Computed values

We ran DFT-PBEsol on tetragonal CoIrTiGe (I-4m2) (+2% [001] uniaxial strain) and found that its calculated band gap is 0.00 eV. In experiments on AlAgO2 (R-3m), the optical gap is 3.6 eV (powder, diffuse reflectance). When delafossite AlAgO2 (R-3m) is calculated with hybrid DFT (HSE06), the calculated band gap is 2.84 eV. We ran PET-MAD-S 1.6 (machine-learned potential) on Cs2ZnSnCl6 (Fm-3m) and found that its K0 is 32 GPa. We ran hybrid DFT (HSE06) on rhombohedral NiIr2Ba (R3m) and found that its density of states N(E) averaged over approximately EF ± 0.2 eV is 0.493 states/eV per atom and its mean Fermi speed is 1.327 10⁵ m/s. When AgBO2 (C2/c) is calculated with DFT (LDA), the minimum optical phonon frequency ω_min at the Γ point (imaginary modes negative) is 94.53 1/cm. We ran DFT-PBEsol on hexagonal FeRuBaS6 (P-6m2) and found that its density of states N(E) averaged over approximately EF ± 0.2 eV is 0.338 states/eV per atom. When MgAgCu2 (P4/mmm) is calculated with WC, the volume per atom is 14.2 A^3/atom. In the lab, LaGe5 (Immm) shows a band gap of 0 eV (a metal, no gap). We ran r2SCAN+rVV10 on orthorhombic LaGe5 (Immm) and found that its calculated band gap is 0.00 eV.